compound  space group  system  experimental value  functional  remark  result
zinc-blende BAs  -  S incorporated on the As sublattice, site fraction 1/16  undoped BAs (F-43m): band gap 1.8 eV (approximate value)  PW91  -  theoretical width of the largest electronic gap close to E_F 1.460 eV; theoretical highest occupied to lowest unoccupied eigenvalue gap 0.000 eV
WMoS₂Se₂  P-6m2  neutral W-on-Se antisite, 24-atom simulation cell  WMoS2Se2 (alloy, P63/mmc): optical gap 1.74 eV (nanostructure, UV-Vis absorbance)  DFT-HSE06  -  theoretical width of the largest electronic gap close to E_F 0.702 eV; theoretical highest occupied to lowest unoccupied eigenvalue gap 0.000 eV
TaNbO₅  P2/m  -  -  DFT-r2SCAN  -  theoretical width of the largest electronic gap close to E_F 3.130 eV; theoretical highest occupied to lowest unoccupied eigenvalue gap 3.130 eV
BiSbS₃  Cm  Cd incorporated on the Bi sublattice (3-fold site), site fraction 1/6  -  HSE03  doubtful  theoretical width of the largest electronic gap close to E_F 0.908 eV; total magnetic moment per cell 1 Bohr magnetons
β-BeO  -  Zn incorporated on the Be sublattice, site fraction 1/16  undoped BeO (P63mc): band gap 10.6 eV  HSE06@PBE  -  theoretical width of the largest electronic gap close to E_F 7.934 eV; theoretical highest occupied to lowest unoccupied eigenvalue gap 7.934 eV
BaSrTiO₄  I4mm  neutral vacant Ba site, 35-atom simulation cell  -  DFT-r2SCAN  -  theoretical width of the largest electronic gap close to E_F 2.318 eV; theoretical highest occupied to lowest unoccupied eigenvalue gap 0.000 eV
In2Al4P3As3  Cm  neutral P-on-Al antisite (site 3 of 4), 36-atom cell  -  HSE06@PBE  -  theoretical width of the largest electronic gap close to E_F 0.820 eV; theoretical highest occupied to lowest unoccupied eigenvalue gap 0.649 eV
cubic SrTiO3  Pm-3m  neutral O vacancy, 35-atom cell  undoped SrTiO3 (cubic perovskite, Pm-3m): band gap 3.2 eV  DFT-PBEsol  -  theoretical width of the largest electronic gap close to E_F 2.157 eV; theoretical highest occupied to lowest unoccupied eigenvalue gap 0.000 eV
Si₂SnGeO₈  Cmm2  neutral vacant Si site (site 1 of 2), 24-atom simulation cell  -  LAK  -  theoretical width of the largest electronic gap close to E_F 3.478 eV; theoretical highest occupied to lowest unoccupied eigenvalue gap 0.000 eV
GaAlB₂N₄  P3m1  -  -  DFT-HSE06  -  theoretical width of the largest electronic gap close to E_F 4.991 eV; theoretical highest occupied to lowest unoccupied eigenvalue gap 4.991 eV
BiSb3Se3Te3  -  sheet  -  DFT-PBEsol  -  theoretical width of the largest electronic gap close to E_F 0.586 eV; theoretical highest occupied to lowest unoccupied eigenvalue gap 0.586 eV
SeO₂  Pmc2₁  P incorporated on the O sublattice (site 1 of 3), site fraction 1/16  -  PBE+D3(BJ)  -  theoretical width of the largest electronic gap close to E_F 0.899 eV; theoretical highest occupied to lowest unoccupied eigenvalue gap 0.566 eV
Sb₂Se₃  Pnma  Cl incorporated on the Se sublattice (3-fold site), site fraction 1/24  undoped Sb2Se3 (orthorhombic, Pnma): band gap 1.2 eV (0 K, approximate)  vdW-DF-cx  -  theoretical width of the largest electronic gap close to E_F 0.810 eV; theoretical highest occupied to lowest unoccupied eigenvalue gap 0.000 eV
Mg2SiGeO6  Cm  -  -  HSE06@PBE  -  theoretical width of the largest electronic gap close to E_F 5.341 eV; theoretical highest occupied to lowest unoccupied eigenvalue gap 5.341 eV
ordered Ge₀.₇Si₀.₃  Cm  Ga incorporated on the Si sublattice (site 2 of 3), site fraction 1/9  -  DFT (LDA)  -  theoretical width of the largest electronic gap close to E_F 0.511 eV; theoretical highest occupied to lowest unoccupied eigenvalue gap 0.000 eV
HfZr₂TiO₈  C222  -  -  PBE0  -  theoretical width of the largest electronic gap close to E_F 5.324 eV; theoretical highest occupied to lowest unoccupied eigenvalue gap 5.324 eV
orthorhombic ZnSiN₂  -  -  -  HSE06@PBE  -  theoretical width of the largest electronic gap close to E_F 4.668 eV; theoretical highest occupied to lowest unoccupied eigenvalue gap 4.668 eV
ordered Mg₀.₂Zn₀.₈O  R3m  neutral vacant O site (site 3 of 5), 30-atom simulation cell  Mg0.2Zn0.8O (wurtzite, P63mc): band gap 3.58 eV (film, 300 K, UV-Vis transmittance and reflectance)  HSE06@PBE  -  theoretical width of the largest electronic gap close to E_F 1.833 eV; theoretical highest occupied to lowest unoccupied eigenvalue gap 1.833 eV
ordered Ga₀.₅Al₁.₅O₃  Cm  -  Ga0.5Al1.5O3 (alloy, R-3c): band gap 7.88 eV (film, XPS energy-loss onset)  PBE0@PBE  -  theoretical width of the largest electronic gap close to E_F 6.445 eV; theoretical highest occupied to lowest unoccupied eigenvalue gap 6.445 eV
MoSe₂  P6₃/mmc  P incorporated on the Se sublattice, 25% P doping, -3% biaxial strain in the (0001) plane  undoped MoSe2 (P63/mmc): band gap 1.09 eV  optB88-vdW  -  theoretical width of the largest electronic gap close to E_F 0.219 eV; theoretical highest occupied to lowest unoccupied eigenvalue gap 0.000 eV
V₂MoO₈  -  Sn incorporated on the vanadium sublattice (site 2 of 2) in a sheet, site fraction 1/6  -  DFT-HSE06  doubtful  theoretical width of the largest electronic gap close to E_F 2.798 eV
PbO  -  nanosheet  -  DFT-HSE06  -  theoretical width of the largest electronic gap close to E_F 3.385 eV; theoretical highest occupied to lowest unoccupied eigenvalue gap 3.385 eV
HfSSe  -  nanosheet  -  DFT-HSE06  -  theoretical width of the largest electronic gap close to E_F 1.404 eV; theoretical highest occupied to lowest unoccupied eigenvalue gap 1.404 eV
Ga₂AlInO₆  R3  Sn incorporated on the Ga sublattice (site 1 of 2), site fraction 1/8  -  DFT-PBEsol  -  theoretical width of the largest electronic gap close to E_F 2.010 eV; theoretical highest occupied to lowest unoccupied eigenvalue gap 0.000 eV